DFT results

Task: estimate the r²SCAN+D4 result for the (100) surface of KAuS (Cmcm) (6.3 Å film).
Answer: ionization potential 4.74 eV

Task: estimate the HSE06@PBE result for the (110) surface of zinc-blende CdSe (F-43m) (8.6 Å film).
Answer: ionization potential 6.24 eV
In the lab, CdSe (phase not stated) shows an ionisation energy of 6.62 eV (single crystal, (110) face, 1x1 surface).

Task: estimate the PBEsol result for the TaAsP(100) surface (C2/m) (slab thickness = 8.0 Å).
Answer: mean distance to the nearest neighbour 2.502 Å, distance between the film's outermost nuclei 6.995 Å and shortest distance between two atoms 2.358 Å

Q: What does HSE06 give for a neutral vacant Si site in LuScSi<sub>2</sub>O<sub>7</sub> (C2) (33-atom host supercell)?
A: The theoretical widest gap near the Fermi level is 3.195 eV, the theoretical gap between filled and empty levels is 2.671 eV, the net spin moment of the cell is 4 μB and the largest spin moment on one atom is 0.905 μB.

Task: estimate the PBEsol result for neutral F at an interstitial site in IGZO (InGaZnO<sub>4</sub>) (R3m) (28-atom host supercell).
Answer: largest shift of a host atom 0.217 Å

Task: estimate the SevenNet-0 (machine-learned potential) result for a substitutional In impurity at the Sn site in Y<sub>2</sub>Al<sub>3</sub>SnSi (Cm) (1/4 substitution).
Answer: substitution energy 0.28 eV

Q: What does SevenNet-l3i5 (machine-learned potential) give for Si2TeS3 (C2)?
A: The volume is 26.3 Å³ per atom.

Q: What does PBEsol give for the CoNi<sub>6</sub>(100) surface (C2/m) (slab thickness = 5.0 Å)?
A: The density of states within about 0.2 eV of the Fermi level is 1.516 states/eV per atom, the spin polarisation near the Fermi level is -76.37 % and the largest spin moment on one atom is 1.725 μB.

Task: estimate the PBE result for ordered PbTe<sub>0.25</sub>S<sub>0.75</sub> (Pm-3m).
Answer: shear modulus (Hill average) 27.40 GPa, Young's modulus (Hill average) 68.92 GPa, Poisson's ratio (Hill average) 0.257, longitudinal speed of sound in a polycrystal 3.365 km/s, transverse speed of sound in a polycrystal 1.923 km/s and elastic Debye temperature 205.9 K

Task: estimate the PET-MAD-S 1.6 (machine-learned potential) result for monoclinic copper germanium sulfide.
Answer: energy of formation -0.44 eV per atom
In experiments on it, the formation enthalpy is -213.7 kJ/mol (298 K, EMF with Cu4RbCl3I2 solid electrolyte).

Q: What does PBE+D3(BJ) give for a freestanding sheet of SiSSe (P3m1) (1 ML) (remark: doubtful)?
A: The electron affinity is 5.25 eV.

Q: What does PBE give for the (110) surface of TaW (Pm-3m) (6.9 Å film)?
A: The mean distance to the nearest neighbour is 2.777 Å, the distance between the film's outermost nuclei is 4.531 Å and the shortest distance between two atoms is 2.768 Å.

Q: What does optB86b-vdW give for Pt substituting for Pd in Pd (Fm-3m) (1 in 27) (remark: doubtful)?
A: The density of states within about 0.4 eV of the Fermi level is 1.565 states/eV per atom.

Q: What does PBEsol give for ordered ScGa<sub>0.5</sub>Al<sub>0.5</sub>O<sub>3</sub> (R3)?
A: The lattice constant a is 5.100 Å and the lattice constant c is 13.72 Å.

Q: What does MACE-MPA-0 (machine-learned potential) give for the (110) surface of RuRhGa2 (Fm-3m) (4.2 Å film)?
A: The surface energy is 1.60 J/m².

Q: What does PBEsol give for a neutral vacant Al site (site 1 of 3) in GaAl<sub>5</sub>As<sub>6</sub> (Pmm2) (24-atom host supercell)?
A: The mean outward shift of the defect site's first shell of neighbours is -0.172 Å and the largest shift of a host atom is 0.288 Å.

Q: What does PBE give for K<sub>4</sub>NaAgCl<sub>6</sub> (Cmmm) (remark: doubtful)?
A: The hole mass (harmonic mean over directions) is 1.892 m_e.

Task: estimate the r2SCAN result for the half-Heusler YAuPb(110) surface (slab thickness = 14.3 Å) (remark: doubtful: it includes the strain energy of another functional's geometry).
Answer: surface energy 1.16 J/m²

Task: estimate the LDA result for the (111) facet of nickel (Ni) (slab thickness = 9.9 Å).
Answer: net moment 0.59 μB per atom

Task: estimate the PBEsol result for the (11-20) surface of GaInAsSb (P3m1) (4.4 Å film) (remark: doubtful: it includes the strain energy of another functional's geometry).
Answer: surface energy 0.45 J/m²

Task: estimate the WC result for a neutral vacant Lu site in B2 LuAu (32-atom host supercell).
Answer: density of states within about 0.4 eV of the Fermi level 0.560 states/eV per atom

Q: What does PBE give for Bi substituting for Cd in Na2CdPb (F-43m) (1 in 8)?
A: The density of states within about 0.4 eV of the Fermi level is 0.272 states/eV per atom.

Q: What does r²SCAN+D3(BJ) give for a sheet of MoSSe (Cm) (1 layer)?
A: The electron affinity is 4.15 eV.

Q: What does r2SCAN give for Sn4S5TeSe2 (Cm)?
A: The transverse speed of sound in a polycrystal is 2.255 km/s and the elastic Debye temperature is 251.6 K.

Task: estimate the r2SCAN result for a neutral Mg vacancy in rock-salt MgSe (Fm-3m) (54-atom cell) (remark: doubtful).
Answer: net spin moment of the cell 0.457 μB and largest spin moment on one atom 0.025 μB

Q: What does LDA give for the CdNiO<sub>2</sub>(11-20) surface (P3m1) (slab thickness = 4.9 Å)?
A: The surface energy is 0.76 J/m².

Task: estimate the PBE result for ordered Sn<sub>0.125</sub>Ge<sub>0.875</sub> (I-42m).
Answer: lattice constant a 5.896 Å and lattice constant c 11.68 Å

Task: estimate the WC result for ordered Ti<sub>0.5</sub>Zr<sub>0.5</sub>O<sub>2</sub> (I4<sub>1</sub>/a).
Answer: volume 10.7 Å³ per atom

Task: estimate the PET-OMAD-S (machine-learned potential) result for cubic cesium lead chloride (Pm-3m).
Answer: volume 35.4 Å³ per atom
As measured, it has a volume of 35.22 Å³/atom (diffraction).

Q: What does PBE give for the rutile-type zirconia(100) surface (slab thickness = 7.4 Å)?
A: The electron affinity is 3.93 eV.
Measurements on ZrO2 (phase not stated) find an electron affinity of 2.07 eV.

Task: estimate the PBEsol result for neutral Cu at an interstitial site in H<sub>6</sub>AlO<sub>4</sub>Cl (C2/c) (48-atom host supercell).
Answer: net spin moment of the cell 1 μB and largest spin moment on one atom 0.235 μB

Task: estimate the PET-OMat-S (machine-learned potential) result for a neutral Sb-on-Ru antisite in TaRuSb (F-43m) (24-atom cell, from the pure elements).
Answer: defect formation energy 6.08 eV